DFT results

| crystal | symmetry | case | measured | method | result |
|---|---|---|---|---|---|
| AlGaIn2N4 | P3m1 | P3m1-type order, 10% pairs of dissimilar atoms | - | MACE-MPA-0+D3(BJ) (machine-learned potential) | cell volume per atom 13.2 Å3/atom |
| ordered Ga0.75Al0.25P | R3m | shear strain of +4.5% between the [1-100] and [11-20] directions | - | PET-OMat-S (machine-learned potential) | strain energy E_s 6.819 meV/atom; shear stress component 2.337 GPa |
| LiMn6P4 | R-3m | - | - | PBE | largest on-site spin moment 1.880 μ_B |
| Fe4Ni2PdPt | Pmm2 | (100)-plane biaxial strain: -4.5% | - | PBEsol | cell volume per atom 11.7 Å3/atom |
| Mn6Mg2CN | P4/mmm | - | - | PBE | cell volume per atom 11.5 Å3/atom |
| CoTe | P63/mmc | - | density = 8.8 g/cm³ (hexagonal, 298 K), a = 3.89, c = 5.373 Å (B8_1) | PBE | volumetric mass density 8.717 g/cm³; mean distance to the closest neighbouring atom 2.630 Å; length of lattice vector a 3.933 Å; lattice constant c 5.307 Å; average distance from the Co site to its 6 nearest neighbors 2.630 Å |
| Mn2SeTe | P2/m | +3% uniaxial strain along [001], other dimensions held | - | PBEsol | largest on-site spin moment 4.280 μ_B |
| Co2Al5 | P63/mmc | +3% biaxial strain in the (0001) plane | - | AM05 | average DOS within approximately ±0.4 eV of the Fermi level 0.331 states/eV per atom |
| Ag2B2CTm | I4/mmm | - | - | SevenNet-l3i5 (machine-learned potential) | bulk modulus 150 GPa |
| beta-N4Si3 | - | - | N4Si3 (Fd-3m): band gap = 4.85 eV (powder, soft X-ray emission and absorption) | HSE06@PBE | calculated band gap 5.86 eV |
| Al2InN4Sc | I-4 | - | - | MACE-MPA-0 (machine-learned potential) | G_H 67.50 GPa; Young's modulus (Voigt–Reuss–Hill average) 176.9 GPa; elastic tensor component C11 211.6 GPa; elastic tensor component C12 127.5 GPa; elastic tensor component C13 132.7 GPa; elastic tensor component C33 192.0 GPa |
| CdS3Sn2 | P-3m1 | - | - | SevenNet-l3i5 (machine-learned potential) | cell volume per atom 23.6 Å3/atom |